Computed values

| Crystal | Symmetry | System | measured | Theory | Remark | Result |
|---|---|---|---|---|---|---|
| monoclinic Cu4Al4Si7Se18 | No. 5 | - | - | the study of doping limits (r2SCAN+rVV10, against HSE06's band edges) | - | p-type dopability limit above the valence band edge 0.56 eV; E_CBM − E_pin for n-type doping 0.66 eV; lower of the n-type and p-type doping limits 0.56 eV |
| hexagonal Zr5PdSn3 | No. 193 | - | - | r²SCAN | - | D_calc 7.88 g/cm³; ΔE vs. competing phases 29 meV atom⁻¹; cohesive energy (E_coh) 5.36 eV per atom; DOS at the Fermi level 0.71 per eV per atom |
| eta-Ti3Cu3O | - | (110) slab | - | r²SCAN | - | surface energy 1.96 J m⁻² |
| monoclinic Cs2BaSiO4 | No. 14 | (100) slab | - | r²SCAN | - | surface energy 0.36 J m⁻² |
| HfCu4Ag | F-43m | (100) surface | - | r²SCAN | - | electron work function 4.50 eV |
| monoclinic CuZnGaO2(SO4) | No. 9 | - | - | HSE06 | - | magnetization M 0.00 μ_B/atom |
| Mg2Te3O8 | C2/c | - | - | r²SCAN | - | K0 50 GPa |
| rhombohedral Co2Ni5Ga4Sb4 | No. 160 | - | - | r2SCAN+rVV10 | - | D_calc 8.72 g/cm³; ΔE vs. competing phases 41 meV atom⁻¹; cohesive energy (E_coh) 4.12 eV per atom; DOS at the Fermi level 0.45 per eV per atom |
| Ba2La3ZnS4 | I4/mmm | - | - | r²SCAN | - | modulus of elasticity in shear 25 GPa; elastic modulus 65 GPa |
| rhombohedral CsNdTe2 | No. 166 | - | - | the study of doping limits (r2SCAN, against HSE06's band edges) | - | p-type dopability limit above the valence band edge -0.39 eV; E_CBM − E_pin for n-type doping -0.89 eV |
| trigonal MnNi3Sn2 | No. 164 | (11-20) slab | - | r²SCAN | - | CO2 adsorption energy ΔE_ads in the molecular state from r2SCAN -0.15 eV |
| Sc2W3O12 | P213 | - | - | r²SCAN | - | magnetization M 0.00 μ_B/atom |
| Mn2Fe3 | C2/c | (22-1) surface | - | r²SCAN | perhaps lowered by a distortion | surface energy 1.84 J m⁻² |
| cubic perovskite SrVO3 | - | - | volume 11.32 Å³/atom (diffraction) | r2SCAN+rVV10 | - | V/N 11.2 Å³/atom |
| tetragonal Mo8AlSi15 | No. 99 | - | - | r²SCAN | - | magnetization M 0.00 μ_B/atom |
| Pd2Sc2Se3 | R-3m | - | - | r²SCAN | - | V/N 19.7 Å³/atom |
| cubic Pt7Ge | No. 225 | - | - | r²SCAN | - | D_calc 19.55 g/cm³; ΔE vs. competing phases 37 meV atom⁻¹; cohesive energy (E_coh) 5.58 eV per atom; DOS at the Fermi level 1.12 per eV per atom |
| tetragonal dimanganese boride | No. 129 | - | - | r²SCAN | - | largest site-resolved magnetic moment 3.09 μ_B; saturation magnetisation μ_0M_s 0.00 T; absolute spin polarisation at the Fermi level 0.00 %; energy of the lowest non-ferromagnetic order relative to the ferromagnetic state -104 meV per magnetic atom |
| tetragonal NaY3N3 | No. 123 | - | - | r²SCAN | - | D_calc 4.61 g/cm³; cohesive energy (E_coh) 5.46 eV per atom; DOS at the Fermi level 0.124 per eV per atom |
| tetragonal Sr8Sb5Br | No. 82 | - | - | r2SCAN+rVV10 | - | V/N 35.0 Å³/atom |
| β-copper(I) gallium oxide | - | - | - | HSE06 | - | formation energy per atom -1.30 eV per atom |
| cubic Mn6Ti8O25 | No. 221 | - | - | r2SCAN+rVV10 | - | largest site-resolved magnetic moment 3.14 μ_B; saturation magnetisation μ_0M_s 0.00 T |
| tetragonal W2Os | No. 136 | - | - | r²SCAN | - | V/N 15.4 Å³/atom |
| tetragonal Cu2MgSnTe4 | No. 82 | point defect H_i | - | r2SCAN, against HSE06's band edges | - | donor transition level below the conduction band minimum 0.04 eV; acceptor level above the VBM 0.67 eV; distance of the deepest charge transition level from the closer band edge 0.04 eV; E_f(H_i⁺, EF = E_VBM) 1.24 eV |